Computed values

CoTiO3 (R-3) by WC → density of states within about 0.2 eV of the Fermi level 0.624 states/eV per atom, spin polarisation near the Fermi level -99.99 %, largest spin moment on one atom 2.471 μB [observed: ordered moment 3.08 μB (for Co, at 1.5 K, by neutron diffraction, on a powder)]
PdTa₂Se₆ (#12) by PBE+D3(BJ) → density of states within about 0.2 eV of the Fermi level 0.163 states/eV per atom
NiPtFe(112̄0) (#156), film 4.0 angstroms in thickness by PBEsol → density of states within about 0.2 eV of the Fermi level 1.136 states/eV per atom, spin polarisation near the Fermi level -60.54 %, largest spin moment on one atom 2.960 μB
In2PSb (P3m1) by r²SCAN → density of states within about 0.2 eV of the Fermi level 0.026 states/eV per atom
TiHfC₂(112̄0) (#166), film 8.0 angstroms in thickness by PBE → density of states within about 0.2 eV of the Fermi level 0.399 states/eV per atom
α-silver difluoride (#61), freestanding sheet, layer count 2 by PBE+D3 → density of states within about 0.2 eV of the Fermi level 0.553 states/eV per atom
Ru₂CrZr(110) (#123), film 6.7 angstroms in thickness by PBE → density of states within about 0.2 eV of the Fermi level 1.437 states/eV per atom, spin polarisation near the Fermi level 38.85 %, largest spin moment on one atom 2.607 μB
Co2B (I4/mcm), (101) surface, 6.4 Å film by LDA → density of states within about 0.2 eV of the Fermi level 1.306 states/eV per atom, spin polarisation near the Fermi level -57.38 %, largest spin moment on one atom 1.118 μB